DFT results

compound	space group	case	functional	remark	result	experiment
copper gallium oxide CuGaO₂	P4mm, tetragonal	-	PBE+D3(BJ)	without LO-TO splitting	top optical phonon 512 cm-1	CuGaO2 (rhombohedral delafossite, R-3m): highest zone-centre phonon 729 cm⁻¹ (Raman spectroscopy)
Ti4CN	I-4m2	-0.5% biaxial strain in the (001) plane	PBEsol	-	lattice constant a 4.137 Å; lattice constant c 8.826 Å; density 4.782 g/cm³; mean distance to the nearest neighbour 2.060 Å; shortest distance from Ti to its first shell of neighbours 2.049 Å; longest distance from Ti to its first shell of neighbours 2.074 Å	-
CoNi2Fe	P4/mmm	-	PBE	-	net moment 1.41 μB/atom	-
Li2CdSiO4	C2/m	+1.2% biaxial strain in the (001) plane	HSE06@PBE	-	theoretical smallest direct gap 4.264 eV	-
B₂NP	R3m, rhombohedral	-	rSCAN	doubtful: it includes the strain energy of another functional's geometry	energy of formation -0.34 eV/atom	-
PbSnSeTe	P4/mmm, tetragonal	-	r2SCAN	-	volume 31.1 Å³/atom	-
lutetium indium gallium oxide LuInGa₂O₆	P3̄m1, trigonal	on the lattice of ScInGa2O6	LDA	-	theoretical smallest direct gap 1.881 eV	-
BiFe₂AsO₆	R3, rhombohedral	-	PBEsol	-	lattice constant a 5.405 Å; lattice constant c 13.86 Å; density 6.982 g/cm³; mean distance to the nearest neighbour 1.917 Å; shortest distance from Bi to its first shell of neighbours 2.296 Å; longest distance from Bi to its first shell of neighbours 2.540 Å	-